1. Ga3InSb4 (P3m1): DFT-r2SCAN bulk modulus 48 GPa
2. rock-salt TaC (Fm-3m): DFT-r2SCAN bulk modulus 335 GPa [observed: bulk modulus = 330 GPa]
3. BaTiO3 (Pm-3m), on the lattice of BaTaO3: DFT-PBE bulk modulus 124 GPa [observed: unstrained BaTiO3 (cubic perovskite, Pm-3m): bulk modulus = 200 GPa]
4. cubic perovskite CsCaF$_{3}$: PBE+U bulk modulus 47 GPa [observed: bulk modulus = 50.9 GPa (from measured elastic constants)]